{"formula": "klockmannite cupric selenide", "case": "+2.4% uniaxial strain along [0001]", "xc": "GGA-PBEsol", "lattice constant a [Å]": 3.956, "lattice constant c [Å]": 17.62, "density [g/cm³]": 5.946, "mean distance to the nearest neighbour [Å]": 2.355, "shortest distance from Cu to its first shell of neighbours [Å]": 2.284, "longest distance from Cu to its first shell of neighbours [Å]": 2.483, "experiment": "unstrained CuSe (klockmannite, P63/mmc): density 6.122 g/cm³ (298 K, X-ray density); unstrained CuSe (klockmannite, approximately B18 type, P63/mmc): a = 3.94, c = 17.25 Å (subcell; superstructure a'=12a)"}
{"formula": "bayerite H3AlO3", "sg": "P21/c", "case": "-1% biaxial strain in the (100) plane", "xc": "PBE+D3(BJ)", "lattice constant a [Å]": 4.738, "lattice constant b [Å]": 8.572, "lattice constant c [Å]": 5.013, "density [g/cm³]": 2.622, "mean distance to the nearest neighbour [Å]": 1.111, "shortest distance from O to its first shell of neighbours [Å]": 0.981, "experiment": "unstrained H3AlO3 (gibbsite, P21/c): density 2.4 g/cm³ (average for mineral)"}
{"formula": "Pb3C2Ge", "sg": "P3m1", "case": "at 2 GPa", "xc": "GGA-PBEsol", "lattice constant a [Å]": 3.654, "lattice constant c [Å]": 22.02, "density [g/cm³]": 9.368, "mean distance to the nearest neighbour [Å]": 2.408, "shortest distance from Pb to its first shell of neighbours [Å]": 2.251, "longest distance from Pb to its first shell of neighbours [Å]": 3.011}
{"formula": "GeSi3C3Sn", "sg": "Cm", "case": "+1% uniaxial strain along [100]", "xc": "GGA-PBEsol", "lattice constant a [Å]": 6.855, "lattice constant b [Å]": 6.880, "lattice constant c [Å]": 5.759, "density [g/cm³]": 4.650, "mean distance to the nearest neighbour [Å]": 2.000, "shortest distance from Si to its first shell of neighbours [Å]": 1.914}
{"formula": "Cd2SSe", "sg": "Cm", "xc": "GGA-PBE", "lattice constant a [Å]": 22.30, "lattice constant b [Å]": 4.292, "lattice constant c [Å]": 7.000, "density [g/cm³]": 4.994, "mean distance to the nearest neighbour [Å]": 2.599, "β of the conventional cell [°]": 90.00}
{"formula": "InGa4As4Sb", "sg": "R3m", "xc": "GGA-PBEsol", "lattice constant a [Å]": 4.134, "lattice constant c [Å]": 50.67, "density [g/cm³]": 5.416, "mean distance to the nearest neighbour [Å]": 2.488}
{"formula": "Sr2ZrMnO6", "sg": "Fm-3m", "xc": "PBE+U", "lattice constant a [Å]": 7.997, "experiment": "a = 7.84 Å (polycrystal, X-ray diffraction)"}
{"formula": "LiLaIn6", "sg": "P4/mmm", "xc": "GGA-PBEsol", "remark": "doubtful: the k-mesh, or the interpolation on it, may be too coarse", "lattice constant a [Å]": 4.647, "lattice constant c [Å]": 8.970, "density [g/cm³]": 7.155, "mean distance to the nearest neighbour [Å]": 3.158, "shortest distance from La to its first shell of neighbours [Å]": 3.286}
{"formula": "LiPdGaF6", "sg": "P-31c", "case": "+2% biaxial strain in the (0001) plane", "xc": "r²SCAN", "lattice constant a [Å]": 5.167, "lattice constant c [Å]": 8.937, "density [g/cm³]": 4.774, "mean distance to the nearest neighbour [Å]": 1.950, "shortest distance from Li to its first shell of neighbours [Å]": 2.017, "longest distance from Li to its first shell of neighbours [Å]": 2.017, "experiment": "unstrained LiPdGaF6 (P-31c): a = 5.057, c = 9.237 Å (single crystal, single-crystal four-circle diffractometry)"}
{"formula": "HfZr3C4", "sg": "Pm-3m", "xc": "r²SCAN", "lattice constant a [Å]": 4.693, "density [g/cm³]": 8.036, "mean distance to the nearest neighbour [Å]": 2.347, "shortest distance from Hf to its first shell of neighbours [Å]": 2.347, "longest distance from Hf to its first shell of neighbours [Å]": 2.347}
{"formula": "LiCuCrF6", "sg": "P42nm", "xc": "PBE+U", "lattice constant a [Å]": 4.662, "lattice constant c [Å]": 9.366}
{"formula": "Pb2SeTe", "sg": "R-3m", "xc": "GGA-PBE", "lattice constant a [Å]": 4.510, "lattice constant c [Å]": 22.10, "density [g/cm³]": 7.947, "mean distance to the nearest neighbour [Å]": 3.157}
{"formula": "Sn3Si3P8", "sg": "P-6", "case": "at 1 GPa", "xc": "GGA-PBEsol", "lattice constant a [Å]": 10.09, "lattice constant c [Å]": 3.839, "density [g/cm³]": 3.375, "mean distance to the nearest neighbour [Å]": 2.325, "shortest distance from Si to its first shell of neighbours [Å]": 2.231, "longest distance from Si to its first shell of neighbours [Å]": 2.297}
{"formula": "alpha-quartz silicon(IV) oxide", "xc": "GGA-PBEsol", "lattice constant a [Å]": 4.958, "lattice constant c [Å]": 5.452, "density [g/cm³]": 2.579, "mean distance to the nearest neighbour [Å]": 1.621, "shortest distance from Si to its first shell of neighbours [Å]": 1.621, "longest distance from Si to its first shell of neighbours [Å]": 1.625, "experiment": "a = 4.91, c = 5.394 Å (quartz), density 2.65 g/cm³ (β-quartz (low-temperature form, trigonal), 293 K)"}
{"formula": "Al3ScN4", "sg": "P-43m", "xc": "GGA-PBE", "lattice constant a [Å]": 4.531, "density [g/cm³]": 3.248, "mean distance to the nearest neighbour [Å]": 1.947, "shortest distance from N to its first shell of neighbours [Å]": 1.931, "longest distance from N to its first shell of neighbours [Å]": 2.061}
{"formula": "NiHg4", "sg": "Im-3m", "case": "at 1.5 GPa", "xc": "r²SCAN", "lattice constant a [Å]": 6.056, "density [g/cm³]": 12.88, "mean distance to the nearest neighbour [Å]": 2.622, "shortest distance from Ni to its first shell of neighbours [Å]": 2.622, "longest distance from Ni to its first shell of neighbours [Å]": 2.622, "change in volume [%]": -2.074, "experiment": "NiHg4 (bcc, Im-3m) at ambient pressure: a = 6.016 Å"}
{"formula": "Mg2HfGeO6", "sg": "R3", "case": "+2.25% biaxial strain in the (0001) plane", "xc": "GGA-PBE", "lattice constant a [Å]": 5.313, "lattice constant c [Å]": 13.80, "density [g/cm³]": 5.842, "mean distance to the nearest neighbour [Å]": 2.002, "shortest distance from Hf to its first shell of neighbours [Å]": 2.062, "longest distance from Hf to its first shell of neighbours [Å]": 2.189}
{"formula": "NaSn2As2", "sg": "R-3m", "xc": "r²SCAN", "lattice constant a [Å]": 4.027, "lattice constant c [Å]": 27.66, "density [g/cm³]": 5.261, "mean distance to the nearest neighbour [Å]": 2.769, "shortest distance from Sn to its first shell of neighbours [Å]": 2.690, "longest distance from Sn to its first shell of neighbours [Å]": 2.690, "experiment": "a = 4.004, c = 27.594 Å (trigonal layered, SnAs bilayers, hexagonal setting, powder XRD)"}
{"formula": "Ga2AlSb3", "sg": "I-4m2", "case": "-2% biaxial strain in the (001) plane", "xc": "GGA-PBEsol", "lattice constant a [Å]": 4.256, "lattice constant c [Å]": 18.68, "density [g/cm³]": 5.219, "mean distance to the nearest neighbour [Å]": 2.634, "shortest distance from Ga to its first shell of neighbours [Å]": 2.629, "longest distance from Ga to its first shell of neighbours [Å]": 2.633}
{"formula": "arsenious sulfide", "sg": "P-1", "xc": "PBE+D3(BJ)", "lattice constant a [Å]": 5.807, "lattice constant b [Å]": 8.509, "lattice constant c [Å]": 9.944, "density [g/cm³]": 3.464, "mean distance to the nearest neighbour [Å]": 2.282, "shortest distance from S to its first shell of neighbours [Å]": 2.274, "experiment": "a = 5.758, b = 8.717, c = 10.268 Å (single crystal, single-crystal X-ray diffraction, on the paper's own axes); As2S3 (phase not stated): density 3.5 g/cm³"}
{"formula": "Sr2ZrO4", "sg": "Pbam", "case": "+1% biaxial strain in the (010) plane", "xc": "GGA-PBE", "lattice constant a [Å]": 6.150, "lattice constant b [Å]": 10.25, "lattice constant c [Å]": 3.438, "density [g/cm³]": 5.065, "mean distance to the nearest neighbour [Å]": 2.241, "shortest distance from Sr to its first shell of neighbours [Å]": 2.517}
{"formula": "CaMgAsI", "sg": "Pmm2", "xc": "GGA-PBE", "lattice constant a [Å]": 4.542, "lattice constant b [Å]": 4.788, "lattice constant c [Å]": 6.862, "density [g/cm³]": 2.962, "mean distance to the nearest neighbour [Å]": 2.757}
{"formula": "Ge3Si3N8", "sg": "P-6", "case": "+1.2% biaxial strain in the (0001) plane", "xc": "GGA-PBEsol", "lattice constant a [Å]": 7.929, "lattice constant c [Å]": 2.980, "density [g/cm³]": 4.239, "mean distance to the nearest neighbour [Å]": 1.776, "shortest distance from Si to its first shell of neighbours [Å]": 1.749, "longest distance from Si to its first shell of neighbours [Å]": 1.761}
{"formula": "La2RuAlO6", "sg": "P4/mmm", "xc": "GGA-PBEsol", "lattice constant a [Å]": 3.852, "lattice constant c [Å]": 7.707, "density [g/cm³]": 7.285, "mean distance to the nearest neighbour [Å]": 2.061, "shortest distance from Al to its first shell of neighbours [Å]": 1.852, "longest distance from Al to its first shell of neighbours [Å]": 1.926}
{"formula": "LaFe3In6", "sg": "Pmmn", "xc": "GGA-PBE", "lattice constant a [Å]": 4.439, "lattice constant b [Å]": 7.702, "lattice constant c [Å]": 12.48}
{"formula": "Sc2Ge2Te5", "sg": "P-3m1", "xc": "rev-vdW-DF2", "lattice constant a [Å]": 4.170, "lattice constant c [Å]": 17.06, "density [g/cm³]": 5.646, "mean distance to the nearest neighbour [Å]": 2.917}
{"formula": "NiSi3P4", "sg": "I-42m", "case": "at 4 GPa", "xc": "GGA-PBE", "lattice constant a [Å]": 5.144, "lattice constant c [Å]": 10.32, "density [g/cm³]": 3.247, "mean distance to the nearest neighbour [Å]": 2.188, "experiment": "NiSi3P4 (tetragonal famatinite type, I-42m) at ambient pressure: a = 5.155, c = 10.345 Å (300 K, powder XRD)"}
{"formula": "NaLiTi2O4", "sg": "C2/m", "xc": "GGA-PBEsol", "lattice constant a [Å]": 10.60, "lattice constant b [Å]": 2.921, "lattice constant c [Å]": 5.073, "density [g/cm³]": 4.056, "mean distance to the nearest neighbour [Å]": 2.078, "β of the conventional cell [°]": 98.71}
{"formula": "WReS4", "sg": "P-6m2", "case": "at 4.5 GPa", "xc": "rev-vdW-DF2", "lattice constant a [Å]": 3.119, "lattice constant c [Å]": 11.76, "density [g/cm³]": 8.352, "mean distance to the nearest neighbour [Å]": 2.401, "shortest distance from W to its first shell of neighbours [Å]": 2.403, "longest distance from W to its first shell of neighbours [Å]": 2.403}
{"formula": "CrMoO6", "sg": "P4mm", "xc": "GGA-PBEsol", "lattice constant a [Å]": 5.063, "lattice constant c [Å]": 4.191, "density [g/cm³]": 3.771, "mean distance to the nearest neighbour [Å]": 1.710}
{"formula": "scheelite-type calcium molybdenum oxide", "sg": "I4_1/a", "xc": "GGA-PBEsol", "lattice constant a [Å]": 5.205, "lattice constant c [Å]": 11.30, "density [g/cm³]": 4.338, "mean distance to the nearest neighbour [Å]": 1.885, "experiment": "a = 5.226, c = 11.43 Å (scheelite, 298 K, X-ray diffraction), density 4.35 g/cm³ (tetragonal, 298 K)"}
{"formula": "KSrHfBiO6", "sg": "F-43m", "xc": "GGA-PBE", "lattice constant a [Å]": 8.349, "density [g/cm³]": 6.963, "mean distance to the nearest neighbour [Å]": 2.248, "shortest distance from Sr to its first shell of neighbours [Å]": 2.952, "longest distance from Sr to its first shell of neighbours [Å]": 2.952}